Computed values

Within PET-OMat-S (machine-learned potential), Y$_2$HfN$_3$ [P-3m1, trigonal] (remark: without LO-TO splitting) is found to have a highest-frequency Γ mode without LO–TO splitting of 513 cm^-1.
MgNa$_2$SiSe$_4$ [I-42m, tetragonal] (at the lattice parameters of MgAg$_2$SiSe$_4$) was studied in DFT-LDA, where its theoretical energy gap equals 1.6 eV.
Sn$_3$GeSe$_4$ [Cm, monoclinic] (under an applied pressure of 1.5 GPa) was studied in r2SCAN meta-GGA (remark: without LO-TO splitting), where its highest-frequency Γ mode without LO–TO splitting equals 235 cm^-1.
hexagonal ZnSe (uniaxial ε_[11-20] = +1%, ε$_⊥$ = 0) was studied in PBEsol+U, where its lowest zone-centre optic mode frequency (negative when imaginary) equals 52.15 cm^-1, its relative permittivity ε$_r$ (electronic contribution, averaged over directions) equals 7.072 and its mean long-wavelength refractive index equals 2.659. As measured, unstrained ZnSe (F-43m) has an electronic permittivity of 5.7 and a refractive index of 2.4 (infrared).
Within HSE06 hybrid DFT, SrInN [P4/nmm, tetragonal] is found to have a lowest zone-centre optic mode frequency (negative when imaginary) of 83.64 cm^-1.
Within DFT (PBEsol), Mg2Y [P6/mmm] is found to have a ΔE$_f$ of -0.1 eV per atom. In experiments on Mg2Y (P63/mmc), the formation enthalpy is -42.61 kJ/mol (calorimetry).
Within BEEF-vdW, GaAl3N3Bi [P3m1] is found to have a V/N of 15 Å^3/atom.
Within r2SCAN meta-GGA, Ti$_2$WCu$_6$ [P6/mmm, hexagonal] is found to have an electronic DOS in a window of about ±0.2 eV centered on the Fermi energy of 0.358 states/eV per atom.